{"formula": "cubic CSn", "sg": "No. 225", "xc": "PBEsol", "remark": "without LO-TO splitting", "ω_max(Γ) [1/cm]": 261}
{"formula": "MnGe", "sg": "P213", "xc": "PBEsol", "magnetization M [μB/atom]": 0.95, "experimental value": "saturation moment per atom = 1 μB (cubic B20 (FeSi type), ceramic, high-field magnetisation)"}